Experimentally, unstrained SnO2 (P42/mnm) has a volume of 11.92 Å³/atom (diffraction). We ran PET-OMat-S (machine-learned potential) on anatase-type SnO2 (I41/amd) (+1% uniaxial strain along [001]) and found that its volume is 14.3 Å³ per atom.

When Ta2NbWMo2 (Cmm2) (+1% biaxial strain in the (100) plane) is calculated with r2SCAN meta-GGA, the DOS within ~0.2 eV of E$_F$ is 0.691 states/eV per atom, the E$_{strained}$ − E$_{unstrained}$ is 4.285 meV/atom and the average in-plane normal stress (+ tensile, − compressive) is 3.934 GPa.

When BaSrTi2O6 (Pmm2) (+0.5% biaxial strain in the (100) plane) is calculated with rigid-ion Morse (force field) (remark: doubtful), the E$_{strained}$ − E$_{unstrained}$ is 0.413 meV/atom and the average in-plane normal stress (+ tensile, − compressive) is 1.089 GPa.

In the lab, CoSi (P213) shows a = 4.447 Å (FeSi type (B20), X-ray diffraction) and a density of 6.6 g/cm³ (cubic). When epsilon-CoSi is calculated with DFT (PBEsol), the a is 4.386 Å, the crystallographic density D$_x$ is 6.849 g/cm3, the mean NN distance is 2.298 Å, the minimum first-shell coordination distance d$_{min}$ of Co is 2.298 Å and the maximum first-shell bond length around cobalt is 2.698 Å.

When SiGe (Cm) is calculated with MACE-MPA-0 (machine-learned potential), the volume is 21.7 Å³ per atom.

When orthorhombic Ge$_{12}$Ho$_4$Ni$_3$ (Pmm2) is calculated with DFT (PBE), the E$_f$ is -0.54 eV per atom.

We ran SevenNet-l3i5+D3(BJ) (machine-learned potential) on MgCd4O5 (R3m) and found that its softest optical mode frequency at q = 0 (negative if unstable) is 30.19 cm^-1.

As measured, AuHf2 (I4/mmm) has a volume of 20.19 Å³/atom (diffraction). When tetragonal AuHf$_2$ (I4/mmm) is calculated with AM05, the volume is 19.6 Å³ per atom.

We ran PET-OMat-S (machine-learned potential) on tetragonal AuInSi (I4mm) (remark: doubtful: it includes the strain energy of another functional's geometry) and found that its E$_f$ is 0.17 eV per atom.

When a 2D slab of PdTe$_2$ (+1% biaxial strain in its plane) is calculated with r2SCAN meta-GGA, the electron affinity (EA) is 3.92 eV.

When monoclinic O$_4$SiTi (C2) (+0.5% biaxial strain in the (001) plane) is calculated with DFT (PBEsol), the E$_{strained}$ − E$_{unstrained}$ is 0.393 meV/atom and the average in-plane normal stress (+ tensile, − compressive) is 0.787 GPa.

When MoCr3 (Cmmm) is calculated with PBEsol+SOC, the DOS within ~0.2 eV of E$_F$ is 0.763 states/eV per atom and the avg. Fermi velocity v$_F$ is 4.798 10⁵ m/s.

When monoclinic CGeO$_4$ (Cc) is calculated with DFT (PBE), the crystallographic density D$_x$ is 3.232 g/cm3, the mean NN distance is 1.515 Å, the a is 10.23 Å, the unit-cell edge length b is 7.620 Å, the c-axis lattice parameter is 4.244 Å and the conventional unit-cell parameter β is 112.6 °.

When a sheet of WMoS2Te2 (+1.2% biaxial strain in its plane) is calculated with HSE06@PBE, the computed E$_g$ (direct) is 1.543 eV.

When trigonal MnO$_6$PbSr$_2$ (P$\bar{3}$m1) is calculated with DFT (PBEsol) (remark: not the ground state), the volume is 14.7 Å³ per atom.

When 3R-MoSSe is calculated with PBE+D3(BJ), the hole effective mass m$_h$* harmonically averaged over directions is 0.764 m0.

When trigonal BP$_2$Sb (P$\bar{3}$m1) is calculated with SCAN (remark: doubtful: it includes the strain energy of another functional's geometry), the E$_f$ is 0.07 eV per atom.

We ran PBEsol+D3(BJ) on trigonal Al$_4$SSe$_3$ (P3m1) and found that its computed band gap is 1.05 eV.

In the lab, InN (P63mc) shows a volume of 15.39 Å³/atom (diffraction). When rock-salt InN is calculated with SCAN, the volume is 12.6 Å³ per atom.

In the lab, PtTl2 (I4/mcm) shows a = 6.822, c = 5.563 Å (CuAl2 type). When tetragonal PtTl$_2$ (I4/mcm) is calculated with DFT (PBE), the a is 7.043 Å, the c-axis lattice parameter is 5.658 Å, the crystallographic density D$_x$ is 14.29 g/cm3 and the mean NN distance is 2.942 Å.

We ran DFT (PBEsol) on Sr2Hf2SiCl5 (Immm) (remark: doubtful) and found that its DOS within ~0.2 eV of E$_F$ is 0.234 states/eV per atom.

When Pt2Pd2GeSi3 (Pm) is calculated with MACE-MPA-0 (machine-learned potential), the modulus of rigidity (Hill average) is 58.00 GPa and the polycrystalline Young's modulus (Hill) is 154.8 GPa.

When trigonal Ga$_4$SSe$_2$Te (P3m1) (-0.5% uniaxial strain along [11-20]) is calculated with PBE+D3(BJ), the mean strain normal to the load axis is 0.111 %.

We ran r2SCAN meta-GGA on tetragonal AlO$_6$ScY$_2$ (I4/m) (at 4 GPa) (remark: doubtful) and found that its hole effective mass m$_h$* harmonically averaged over directions is 1.087 m0.

In experiments on unstrained Ru (P63/mmc), the volume is 13.57 Å³/atom (diffraction). When hcp Ru (-3.6% biaxial strain in the (11-20) plane) is calculated with MACE-MPA-0 (machine-learned potential), the volume is 13.3 Å³ per atom.

We ran DFT (PBEsol) on orthorhombic Mo$_2$W$_3$ (Fmmm) (-3.6% biaxial strain in the (100) plane) and found that its DOS within ~0.2 eV of E$_F$ is 0.532 states/eV per atom, its E$_{strained}$ − E$_{unstrained}$ is 78.34 meV/atom and its average in-plane normal stress (+ tensile, − compressive) is -22.52 GPa.

When cubic NbV (Pm$\bar{3}$m) is calculated with DFT (PBE) (remark: doubtful), the total magnetic moment per atom is 0.18 μ_B/atom.

When orthorhombic Ge$_3$O$_8$Sn (Pmmm) (+3% biaxial strain in the (001) plane, other dimensions held) is calculated with rigid-ion Morse (force field), the E$_{strained}$ − E$_{unstrained}$ is 36.14 meV/atom and the average in-plane normal stress (+ tensile, − compressive) is 17.84 GPa.

We ran DFT (PBEsol) on a 2D slab of SSeSn (+1.2% biaxial strain in its plane) and found that its E$_{strained}$ − E$_{unstrained}$ is 2.892 meV/atom and its mean normal membrane stress (tension positive) is 0.974 N/m.

We ran r2SCAN meta-GGA on orthorhombic CFeMnO$_4$ (Pnma) and found that its highest spin moment of any atom is 4.540 μB.

When rhombohedral Ge$_3$Si (R3m) (-3% biaxial strain in the (10-10) plane, other dimensions held) is calculated with Tersoff (force field), the E$_{strained}$ − E$_{unstrained}$ is 26.56 meV/atom and the average in-plane normal stress (+ tensile, − compressive) is -6.926 GPa.

We ran DFT (PBEsol) on orthorhombic HfO$_8$Sn$_3$ (C222) and found that its volume is 13.8 Å³ per atom.